First-principles data

Calculations on rhombohedral Ca2Al3Sn in R-3m, rhombohedral with r2SCAN yield a net magnetization of 0.00 μB per atom.
Calculations on triclinic ZnFe2V3O11 in P-1, triclinic with r²SCAN+U yield an atomic volume of 12.3 A^3/atom.
Calculations on the (10-14) surface of ZrTiN2 in R-3m with r2SCAN (remark: on (10−14), O next to Zr, H to N) yield a DFT-r2SCAN energy of side-by-side H2O dissociation products of -1.04 eV.
As measured, InVO4 (Cmcm) has a volume of 13.53 Å³/atom (diffraction). With HSE06, we obtain for triclinic InVO4 in P-1, triclinic an atomic volume of 11.5 A^3/atom.
Calculations on Nd2Fe4Co13 in R3m with r2SCAN (remark: 4f moments left out) yield a net magnetization of 1.70 μB per atom.
With r2SCAN, we obtain for the (10-2) surface plane of monoclinic LaGeSe3 in P21/c, monoclinic a surface energy σ of 0.35 J m-2.
With r2SCAN, we obtain for monoclinic Sc2SnTe4 in C2/m, monoclinic an E_f of -1.07 eV/atom.
With RPBE, we obtain for the (001) surface plane of tetragonal HfPd6Ge in P4/mmm, tetragonal an adsorption energy of atomic hydrogen at the GGA-RPBE level of -0.18 eV, an adsorption energy of atomic sulfur at the GGA-RPBE level of -1.50 eV and a DFT-RPBE ΔΔE_ads(H − S) of 1.33 eV.
With DD-RSH-CAM, we obtain for rhombohedral Ba3SeO6 in R-3, rhombohedral a computed Eg (DD-RSH-CAM) of 6.49 eV.
Calculations on spinel CoRh2O4 with r2SCAN yield an elastic shear modulus of 63 GPa and a modulus of elasticity of 170 GPa.
Calculations on orthorhombic SrHfO3 in Pnma, orthorhombic with SCAN yield a net magnetization of 0.00 μB per atom.
With r2SCAN, we obtain for the (10-2) surface of Ta2P4O15 in P21 an ionization potential of 9.18 eV.
Calculations on SiSe in Cmc21 with the study of doping limits (r²SCAN+rVV10, against HSE06's band edges) yield an n-type doping limit below the conduction band minimum of -0.306 eV and a p-type dopability limit above the valence band edge of -1.34 eV.
Calculations on the (111) surface plane of cubic V6CoRh in Pm-3, cubic with r2SCAN yield an electron work function of 3.83 eV.
Calculations on tetragonal Mn6RhPt in P4/mmm, tetragonal with r2SCAN yield a B0 of 123 GPa.
With band alignment in G0W0 (on r²SCAN's bands), we obtain for the (110) surface plane of cubic ordered Mg0.75Hg0.25Te in P-43m, cubic an IP (G0W0) of 6.82 eV, an EA (G0W0) of 4.34 eV, a G0W0 driving force for photocatalytic hydrogen evolution at pH 7 of -0.31 eV, an OER overpotential χ(O₂) supplied by the G₀W₀ valence band edge at pH 7 of 1.57 eV and a lesser of the water reduction and oxidation margins at pH 7 from G_0W_0 band edges of the most stable face of -0.31 eV.
With G0W0 from r²SCAN, we obtain for zinc-blende BePo a computed G₀W₀ gap of 2.67 eV.
Calculations on orthorhombic CuB4O7 in Cmcm, orthorhombic with HSE06, on the structure from r²SCAN+U+rVV10 yield a HSE06 electronic dielectric constant of 3.24.
With r²SCAN+rVV10, we obtain for monoclinic Cu2ZnSnTe3S in Cm, monoclinic an elastic shear modulus of 25 GPa and a modulus of elasticity of 67 GPa.
With r²SCAN+U+rVV10, we obtain for manganotapiolite (MnTa2O6) a net magnetization of 0.00 μB per atom.
With r2SCAN, we obtain for the (103) surface plane of tetragonal BaIn4 in I4/mmm, tetragonal an electron work function of 3.84 eV.
Calculations on interstitial Be in Zr6N5 in C2/m with r2SCAN yield a binding energy of a single interstitial Be atom of -1.32 eV, a relaxation volume of one Be interstitial of 7.5 Å³ and a M_tot(host cell + one Be atom) − M_tot(host cell) of 0.00 μ_B.
Calculations on argyrodite-type Cu7PS6 in P213, cubic with r2SCAN yield an atomic volume of 15.9 A^3/atom.
With r2SCAN, we obtain for the (210) surface plane of orthorhombic ErSi in Pnma, orthorhombic an electron work function of 3.78 eV.